Calculated properties

Al2 Mg1 Os3 Ru3 Si7 [P-1] was studied in HSE06, where its calculated least direct gap equals 0.68 eV and its calculated band gap with spin-orbit coupling equals 0.67 eV.
Ag2 O4 Si1 Zn1 [Pc] was studied in HSE06, where its calculated least direct gap equals 2.35 eV and its calculated band gap with spin-orbit coupling equals 2.19 eV.
Within HSE06, B1 Ca2 Ga1 O5 [Ima2] is found to have a calculated least direct gap of 4.88 eV.
ordered Hf0.3125Ti0.6875O2 [I-4m2] was studied in HSE06, where its calculated least direct gap equals 3.81 eV.
zinc-blende beryllium selenide was studied in HSE06, where its calculated least direct gap equals 5.44 eV. Experiment gives it a smallest direct gap of 5.5 eV (zincblende, direct gap at zone centre).
Within r²SCAN, Cu1 Hf1 K1 S3 [P21/m] is found to have a calculated least direct gap of 0.76 eV and a calculated band gap with spin-orbit coupling of 0.71 eV. Measurements on Cu1 Hf1 K1 S3 (Cmcm) find a band gap of 1.7 eV (powder, diffuse reflectance).
Within HSE06, Ca1 Li3 N4 P1 Sr1 [P21] is found to have a calculated least direct gap of 3.75 eV, a calculated band gap with spin-orbit coupling of 3.69 eV, a density of 3.23 g/cm³ and an energy above competing phases of -27 meV/atom.
Within HSE06, Cd1 Mg2 Te3 [Cc] is found to have a calculated least direct gap of 2.71 eV and a calculated band gap with spin-orbit coupling of 2.42 eV.